Task: estimate the r2SCAN result for Cu2ZnGeS2Te2 (space group No. 1).
Answer: mean atomic volume 23 Å³/atom

Task: estimate the PET-OMAD-S (machine-learned potential) result for Li2SnS2Se (space group Cmc21).
Answer: mean atomic volume 23 Å³/atom

Task: estimate the PBEsol result for α-Ti (space group P63/mmc).
Answer: mean atomic volume 17 Å³/atom
In the lab, it shows a volume of 17.66 Å³/atom (diffraction).

Q: What does PET-OMat-S+D3(BJ) (machine-learned potential) give for HfTiSnS6 (space group No. 8)?
A: The mean atomic volume is 21 Å³/atom.

Task: estimate the PBEsol result for Lu4PdPt3Si4 (space group No. 5) (remark: doubtful: it relaxed to a cell whose proportions differ from the given one's by over 8%).
Answer: mean atomic volume 19 Å³/atom

Q: What does PBEsol give for Be2Ru (space group No. 194)?
A: The mean atomic volume is 9 Å³/atom.

Q: What does HSE06 give for Sr2PtLi (space group No. 8)?
A: The mean atomic volume is 33 Å³/atom.

Task: estimate the PBEsol result for AgCdHgAlS4 (space group No. 40).
Answer: mean atomic volume 23 Å³/atom